Simulation summary

- As₂MnMo in Pmn2₁, No. 31, 90° spin-spiral state: DFT-PBEsol highest spin moment of any atom 2.324 μ_B, energy relative to the ferromagnetically initialized state 171.5 meV per Mn atom, density of states within about 0.4 eV of the Fermi energy 0.759 states/eV per atom
- FeO₆Sr₂W in Fm-3m, No. 225, spins antiparallel between neighbouring (111) planes: DFT-HSE06 (remark: doubtful: the run may have ended in a false, metastable or unconverged electronic or spin state) highest spin moment of any atom 0.000 μ_B; vs measured: FeO6Sr2W (P21/c): ordered moment = 3.86 μB (for Fe, 10 K, neutron powder diffraction)
- AlCr₄PdS₈ in F-43m, No. 216, up-up-down-down spin configuration: DFT-HSE06 highest spin moment of any atom 2.938 μ_B
- BaVCl6 in R-3, spins up-up-down: BLYP highest spin moment of any atom 0.901 μ_B, relative energy (FM start = 0) 5.423 meV per V atom
- rhombohedral BiFeO₃ in R3c, No. 161: PBEsol+SOC highest spin moment of any atom 3.645 μ_B, largest orbital moment magnitude on any atom 0.026 μ_B; vs measured: ordered moment = 3.75 μB (R3c, for Fe)
- Br₃ClFeNa in P1, No. 1, with the lattice vectors of AgFeClBr₃: DFT-PBEsol highest spin moment of any atom 3.630 μ_B
- Mg₅Ni₃O₈ in R-3m, No. 166, uud spin arrangement: WC highest spin moment of any atom 1.566 μ_B, energy relative to the FM-initialized state 14.93 meV per Ni atom
- EuFSbZn in P4/nmm, No. 129, under +1.5% shear between [001] and [100]: DFT-HSE06 highest spin moment of any atom 6.718 μ_B
- BiGaNi₂O₆ in R3, No. 146, (11-20)-plane biaxial strain: -1.2%: DFT-r2SCAN highest spin moment of any atom 1.528 μ_B, E_strain 2.467 meV atom⁻¹, mean in-plane normal stress in the tension-positive convention -3.147 GPa
- F₅K₂Mn in P4/mmm, No. 123: r2SCANh (remark: not the ground state) highest spin moment of any atom 3.755 μ_B
- C₈H₁₂Cl₄N₄O₂V₂ in P-1, No. 2, 0.5 GPa: r2SCAN+D3(BJ) highest spin moment of any atom 0.733 μ_B
- Li3UO4 in I4/mmm: mBEEF highest spin moment of any atom 1.074 μ_B
- CrInPt₂ in P4/mmm, No. 123, (001)-plane biaxial strain: -1.2%: DFT-r2SCAN highest spin moment of any atom 3.764 μ_B, E_strain 2.803 meV atom⁻¹, mean in-plane normal stress in the tension-positive convention -2.460 GPa
- double perovskite Ba₂DyO₆Sb: DFT-r2SCAN highest spin moment of any atom 4.822 μ_B
- Ba₂F₆Fe in I4/mmm, No. 139, spins antiparallel between neighbouring (001) planes: DFT-HSE06 highest spin moment of any atom 3.719 μ_B; vs measured: Ba2F6Fe (I4/mmm): ordered moment = 3.46 μB (for Fe, 4.2 K)
- Ba₂CoO₆U in Fm-3m, No. 225: DFT-PBEsol highest spin moment of any atom 2.406 μ_B
- AgCu₂F₈Sc in I-4, No. 82: SCAN+rVV10 highest spin moment of any atom 0.804 μ_B
- BrCo₂Na₅S₄ in I4mm, No. 107: DFT-PBEsol highest spin moment of any atom 1.742 μ_B
- BaTaCoO6 in P312, spins 120° spiral: DFT-PBEsol highest spin moment of any atom 1.209 μ_B, total energy relative to the calculation initialised with parallel magnetic moments 70.19 meV per Co atom
- GeMnO₂ in Cmc2₁, No. 36, (010)-plane biaxial strain: +2%: LDA+U highest spin moment of any atom 4.596 μ_B
- CrO₂Sr in P4/mmm, No. 123, +2% biaxial strain in (100), no Poisson relaxation: DFT-HSE06 highest spin moment of any atom 3.456 μ_B, E_strain 8.387 meV atom⁻¹, mean in-plane normal stress in the tension-positive convention 4.906 GPa
- CdCrO₁₀Si₄ in P4/ncc, No. 130: TASK highest spin moment of any atom 3.810 μ_B
- MnHgI2 in C2/m: HLE17 highest spin moment of any atom 4.511 μ_B
- C12H12F4CuN2 in P-1: r2SCAN+D3(BJ) (remark: doubtful: two programs disagree under rVV10) highest spin moment of any atom 0.743 μ_B
- MgV2ZrO6 in R3, spins ferromagnetic: WC highest spin moment of any atom 1.760 μ_B
- CuO₈P₂Zn₂ in P-1, No. 2, (100)-plane biaxial strain: -1.2%: DFT-HSE06 highest spin moment of any atom 0.757 μ_B, E_strain 1.885 meV atom⁻¹, mean in-plane normal stress in the tension-positive convention -1.897 GPa
- langasite-type Fe₃O₁₄SbSi₂Sr₃, parallel spins: LDA+U highest spin moment of any atom 3.693 μ_B; vs measured: Fe3O14SbSi2Sr3 (P321): ordered moment = 4.31 μB (for Fe, 1.8 K, neutron powder diffraction)
- Cl₇FeTe in P1, No. 1, 4 GPa: DFT (LDA) highest spin moment of any atom 3.561 μ_B
- Co₃Zn₂ in P4/mmm, No. 123: DFT-PBEsol highest spin moment of any atom 1.637 μ_B
- In₃MnSr in Pm-3m, No. 221, +2% strain along [001], no Poisson relaxation: HLE16 highest spin moment of any atom 3.748 μ_B
- NiTa2Cl12 in P-1: PBEsol+SOC highest spin moment of any atom 1.400 μ_B, largest orbital moment magnitude on any atom 0.148 μ_B
- AlBaO₄Pr in Cmcm, No. 63: DFT-r2SCAN highest spin moment of any atom 1.846 μ_B, relative energy E_rel (reference: I4mm ordering) -0.518 meV atom⁻¹